r²SCAN run on tetragonal PbTiO3 (space group P4mm), +2% uniaxial strain along [100] (remark: without LO-TO splitting) finished: highest Γ-point phonon frequency = 722 1/cm; vs experiment: unstrained PbTiO3 (tetragonal perovskite, P4mm): highest zone-centre phonon 626.8 cm⁻¹ (ceramic, 300 K, unpolarised Raman)
rVV10 run on GdHBr2 (space group P63/mmc) (remark: without LO-TO splitting) finished: highest Γ-point phonon frequency = 1072 1/cm
SevenNet-l3i5 (machine-learned potential) run on ZrAu3NaTe4 (space group P-43m, no. 215) finished: mean atomic volume = 32.6 Å³ per atom
revTPSS run on Pb2BaTe3 (space group P-3m1, no. 164) finished: E_f = -0.87 eV per atom
PBEsol+D3 run on SnAuSb (space group F-43m, no. 216) finished: electronic density of states near the Fermi level (within about 0.2 eV) = 0.347 states/eV per atom, mean magnitude of the group velocity on the Fermi surface = 6.580 10⁵ m/s, Hill shear modulus = 14.34 GPa, VRH Young's modulus = 40.71 GPa, elastic stiffness c11 = 122.4 GPa, elastic stiffness c12 = 65.41 GPa
GGA-PBEsol run on Sc2GeSe (space group C2/m, no. 12) finished: mean atomic volume = 20.1 Å³ per atom
HSE run on zinc hexafluorostannate (ZnSnF6) (space group R-3, no. 148) (remark: without LO-TO splitting) finished: highest Γ-point phonon frequency = 636 1/cm
HISS run on Fe2Al (space group I4/mcm) finished: electronic density of states near the Fermi level (within about 0.2 eV) = 0.243 states/eV per atom, electron spin polarization in an energy window around EF = 3.59 %, largest atomic spin magnetic moment = 3.054 Bohr magnetons
GGA-PBEsol run on HgBa2S2Br2 (space group C2/m, no. 12) finished: conduction-band effective mass = 0.51 m_e
GFN1-xTB (tight binding) run on ordered Si0.5Ge0.125Sn0.375 (space group Cmm2, no. 35), +4.5% (001) biaxial strain, out-of-plane dimension fixed finished: lowest optical phonon frequency at Γ (imaginary shown as negative) = 45.70 1/cm
r²SCAN run on ordered Ba0.5Sr0.5ZnSn (space group P-3m1, no. 164) finished: electronic density of states near the Fermi level (within about 0.2 eV) = 0.197 states/eV per atom
GGA-PBEsol run on ordered AcLuTe2.5S0.5 (space group Cm, no. 8), (010) biaxial strain, ε = -0.8% finished: mean atomic volume = 31.1 Å³ per atom
r²SCAN run on mercury(II) cyanamide (HgCN2) (space group I-42d, no. 122) finished: E_f = 0.43 eV per atom; vs experiment: HgCN2 (phase not stated): formation enthalpy 276 kJ/mol (298 K)
PET-MAD-S 1.6 (machine-learned potential) run on Al3Ga3P4Sb2 (space group Pmm2, no. 25) finished: bulk modulus B = 67 GPa
PET-MAD-S 1.6 (machine-learned potential) run on Mg2AsN3 (space group Cmc21) finished: mean atomic volume = 12.0 Å³ per atom
MACE-MPA-0+D3(BJ) (machine-learned potential) run on ordered In0.25Ga0.75Te0.75S0.25 (space group P3m1, no. 156) finished: mean atomic volume = 28.9 Å³ per atom
GGA-PBEsol run on Sn2Ag3Au3 (space group P-6m2, no. 187), at the lattice parameters of Ni3Ag3Sn2 finished: ab-plane electron-phonon resistivity at room temperature = 7.276 micro-ohm cm, phonon-limited electrical resistivity ρc at room temperature = 5.187 micro-ohm cm, electron-phonon coupling constant λ = 0.221, electronic mean free path ℓ at room temperature = 19.56 nm
optB88-vdW run on In3Tl2Cl2Br3 (space group Cm, no. 8) finished: mean atomic volume = 35.6 Å³ per atom
r²SCAN run on HfMg (space group P4/nmm) finished: electronic density of states near the Fermi level (within about 0.2 eV) = 0.415 states/eV per atom, mean magnitude of the group velocity on the Fermi surface = 4.836 10⁵ m/s, unscreened plasma energy averaged over polarisation directions = 3.889 eV, intraband plasma frequency ωp (E ∥ ab) = 4.323 eV, intraband plasma frequency ωp (E ∥ c) = 2.829 eV, mean ρ0 × λ over crystal directions = 21.52 10⁻¹⁶ Ω m²
HSE run on ordered GaAs0.25P0.25Sb0.5 (space group I-4, no. 82), +1.5% uniaxial strain parallel to [100] finished: lowest optical phonon frequency at Γ (imaginary shown as negative) = 72.16 1/cm
SOGGA run on cerium oxytelluride (Ce2O2Te) (space group P-3m1, no. 164) finished: total magnetic moment per atom = 0.40 μB per atom
MACE-MPA-0 (machine-learned potential) run on Zr4GaSi (space group I422) (remark: without LO-TO splitting) finished: highest Γ-point phonon frequency = 226 1/cm
GGA-PBEsol run on Zn3Cd4S6Se (space group R3m, no. 160), at 3 GPa finished: lowest optical phonon frequency at Γ (imaginary shown as negative) = 22.19 1/cm
LDA run on ordered Zr4Al0.5Ga0.5 (space group P4/m, no. 83) finished: electronic density of states near the Fermi level (within about 0.2 eV) = 1.257 states/eV per atom
PBEsol+SOC run on AlCoRu (space group Cmcm, no. 63) finished: total magnetic moment per atom = 0.68 μB per atom
r²SCAN run on Zn3SSeTe (space group Cm, no. 8) (remark: doubtful) finished: hole conductivity effective mass (directional harmonic mean) = 0.297 m_e
HSE run on Bi3Ga3Cd3SeS2 (space group Cm, no. 8) finished: E_f = -0.39 eV per atom
r²SCAN run on ordered ZnSe0.25S0.5Te0.25 (space group I-4, no. 82) finished: lowest optical phonon frequency at Γ (imaginary shown as negative) = 74.12 1/cm, ⟨ε∞⟩ = 6.346, polarization-averaged long-wavelength refractive index = 2.519, ne − no = 0.012
HSE run on Al2CaTe2Se2 (space group Pnc2, no. 30), at the lattice parameters of SrAl2Te2Se2 finished: calculated smallest direct gap = 2.819 eV
r²SCAN-L run on OsO2 (space group P42/mnm), +3.6% shear strain between [110] and [001] finished: electronic density of states near the Fermi level (within about 0.2 eV) = 0.463 states/eV per atom, energy difference ΔE with respect to the unstrained lattice = 4.603 meV per atom, shearing stress = 3.745 GPa
SG4 run on Cd6Se3Te2S (space group P31m, no. 157) finished: mean atomic volume = 29.5 Å³ per atom
r²SCAN run on ordered In0.25Ga0.75P0.75Sb0.25 (space group P3m1, no. 156), (11-20) biaxial strain, ε = -1.6% finished: energy difference ΔE with respect to the unstrained lattice = 5.207 meV per atom, average in-plane stress (tensile positive) = -2.351 GPa